Calculated properties

Sn2ZrPtS4Se4, sheet, +3% uniaxial strain in its plane, at right angles to a shortest lattice vector
functional: LAK
valence band maximum below the vacuum level: 6.3 eV

Ag2H2PCl (Amm2), at 3 GPa
functional: PBE+D3(BJ)
DOS within ~0.2 eV of E_F: 0.068 states/eV per atom

Ca3Pt3CdPb (R-3m)
functional: r2SCAN meta-GGA
remark: doubtful: it relaxed to a cell whose proportions differ from the given one's by over 8%
DOS within ~0.2 eV of E_F: 0.477 states/eV per atom
stiffness matrix element C11: 60.72 GPa
stiffness matrix element C12: 36.33 GPa
stiffness matrix element C13: 59.36 GPa
stiffness matrix element C33: 82.53 GPa
stiffness matrix element C44: 32.21 GPa

FeV3Mg2O8 (C2/m)
functional: r2SCAN meta-GGA
highest spin moment of any atom: 4.050 μB

NbTaK2O6 (P4/mmm)
functional: PET-OMat-S (machine-learned potential)
V/N: 13 Å3/atom

Mo2VSc (P2/m)
functional: r2SCAN meta-GGA
remark: without LO-TO splitting
top zone-centre optical mode: 297 cm⁻¹

LiNa5F6 (C2/m), uniaxial strain ∥ [100]: -1%
functional: PET-MAD-S 1.6 (machine-learned potential)
energy relative to the unstrained structure: 0.292 meV atom⁻¹
uniaxial stress σ (positive in tension): -0.812 GPa

2H-MoTe2, at p = 1.5 GPa
functional: r2SCAN+rVV10
V/N: 25 Å3/atom
observed: MoTe2 (P63/mmc) at ambient pressure: volume = 24.96 Å³/atom (diffraction)

A15 AuTa3 (Pm-3n), (001) in-plane biaxial strain of +1.5%
functional: DFT (PBEsol)
crystallographic density D_x: 17.33 g cm⁻³
average nearest-neighbour interatomic distance: 2.671 angstrom
smallest first-neighbour distance of gold: 2.887 angstrom
distance from gold to the furthest atom in its first coordination sphere: 2.934 angstrom
out-of-plane strain ε_⊥ for the (001) orientation: -0.785 %

YSc2N3 (P-3m1)
functional: DFT-LDA
remark: doubtful
Voigt–Reuss–Hill shear modulus: 155.0 GPa
Young's modulus (Voigt–Reuss–Hill average): 372.6 GPa
stiffness matrix element C11: 407.8 GPa
stiffness matrix element C12: 106.5 GPa
stiffness matrix element C13: 107.0 GPa
stiffness matrix element C33: 419.2 GPa

In8TeSSe6 (R3m), (0001) in-plane biaxial strain of -1%
functional: PBE+D3
calculated electronic band gap: 0.5 eV

Al2YLuO6 (P4/mmm)
functional: HSE06@PBE
calculated electronic band gap: 4.8 eV

CaF2-type In2Pt
functional: PET-MAD-S 1.6 (machine-learned potential)
Voigt–Reuss–Hill shear modulus: 22.02 GPa
Young's modulus (Voigt–Reuss–Hill average): 60.99 GPa
stiffness matrix element C11: 119.1 GPa
stiffness matrix element C12: 72.96 GPa
stiffness matrix element C44: 21.35 GPa
Hill-averaged Poisson ratio: 0.385

CsRbSiBrI5 (Imm2), +1.6% biaxial strain in the (001) plane
functional: r2SCAN meta-GGA
effective mass of electrons: 0.35 m0

AlCuC2O6 (R-3)
functional: DFT-LDA
E_form: -1.9 eV per atom

Nb2MgLi2O7 (I4/mmm)
functional: WC
effective mass of electrons: 0.42 m0

Ta4VC5 (R-3m), +1% biaxial strain in the (0001) plane
functional: DFT (PBE)
DOS within ~0.2 eV of E_F: 0.403 states/eV per atom
energy relative to the unstrained structure: 3.881 meV atom⁻¹
average in-plane stress (σ_xx + σ_yy)/2 (tensile > 0): 5.604 GPa

NbAsBr (P3m1)
functional: rev-vdW-DF2
V/N: 22 Å3/atom

Zr2MgO5 (Cmcm)
functional: MACE-MPA-0 (machine-learned potential)
frequency of the lowest Γ-point optical mode (negative values denote imaginary frequencies): 71.10 cm⁻¹

GeSi2N4 (Cc), uniaxial strain ∥ [001]: -3%
functional: MACE-MPA-0 (machine-learned potential)
energy relative to the unstrained structure: 13.14 meV atom⁻¹
uniaxial stress σ (positive in tension): -13.72 GPa

WTaO5 (Amm2)
functional: vdW-DF
DOS within ~0.2 eV of E_F: 0.463 states/eV per atom

4H-ZnS (P6_3mc), P63mc (form 2) before relaxation
functional: HSE06@PBE
calculated electronic band gap: 3.4 eV
observed: band gap = 3.85 eV (4H)

SnTi2SrO6 (Fm-3m)
functional: DFT (PBEsol)
bulk modulus: 188 GPa

Al2O3 (R-3)
functional: DFT (PBE)
stiffness matrix element C33: 328.9 GPa
stiffness matrix element C44: 88.06 GPa
Hill-averaged Poisson ratio: 0.229
polycrystalline longitudinal sound velocity: 9.810 km/s
speed of sound (shear waves, polycrystal): 5.817 km/s
θ_D from elastic constants: 915.0 K
observed: Al2O3 (R-3c): Poisson's ratio = 0.26 (FP alumina fibre); Al2O3 (corundum, R-3c): transverse speed of sound = 6.37 km/s (isotropic polycrystalline average); Al2O3 (phase not stated): Debye temperature = 923 K; Al2O3 (sapphire, R-3c): longitudinal speed of sound = 11000 m/s (average value)

Sc2OSeTe (P1)
functional: MACE-MPA-0 (machine-learned potential)
E_form: -2.0 eV per atom

Sr3AsSb (Pm-3m)
functional: HSE06 hybrid DFT
calculated electronic band gap: 0.8 eV

Sn2In3Ni3 (Pm)
functional: PET-OMat-S (machine-learned potential)
frequency of the lowest Γ-point optical mode (negative values denote imaginary frequencies): 53.38 cm⁻¹

GaIn3TeSe3 (P3m1), uniaxial strain ∥ [11-20]: -1%
functional: PBE0
calculated E_g (direct): 1.720 eV

MgH2 (Pa-3)
functional: WC
energy relative to the rutile phase: 9.69 meV atom⁻¹

WHfO5 (I4mm)
functional: DFT-LDA
effective mass of electrons: 0.42 m0

Zr4CN3 (Cmmm), ε_biax = +1.5% in the (001) plane, all other strains zero
functional: DFT (PBE)
DOS within ~0.2 eV of E_F: 0.295 states/eV per atom
energy relative to the unstrained structure: 9.433 meV atom⁻¹
average in-plane stress (σ_xx + σ_yy)/2 (tensile > 0): 8.107 GPa

TiZn (Pm-3m), in the ZnLi lattice
functional: r2SCAN meta-GGA
Voigt–Reuss–Hill shear modulus: 66.55 GPa
Young's modulus (Voigt–Reuss–Hill average): 175.9 GPa
stiffness matrix element C11: 196.2 GPa
stiffness matrix element C12: 148.6 GPa
stiffness matrix element C44: 128.4 GPa
Hill-averaged Poisson ratio: 0.322